Simulation summary

DFT-PBE gives AlCoPtNi in Pmmm, No. 47 (-2% [001] uniaxial strain) a density of states within about 0.2 eV of the Fermi level of 1.001 states/eV per atom, a mean Fermi velocity of 2.405 10⁵ m/s, a spin polarisation near the Fermi level of -60.92 % and a largest spin moment on one atom of 1.280 μB.
DFT-PBEsol gives NdIr$_{3}$B$_{2}$ in P6/mmm, No. 191 a formation energy of -0.66 eV/atom.
PET-OMAD-S (machine-learned potential) gives CaZn$_{2}$Sb$_{2}$ in P-3m1, No. 164 (P = 0.5 GPa) a volume of 24.4 Å³/atom. In experiments on CaZn2Sb2 (P-3m1) at ambient pressure, the volume is 25.50 Å³/atom (diffraction).
DFT-r2SCAN gives TaSi4C5 in P3m1 (remark: doubtful: it includes the strain energy of another functional's geometry) a formation energy of -0.20 eV/atom.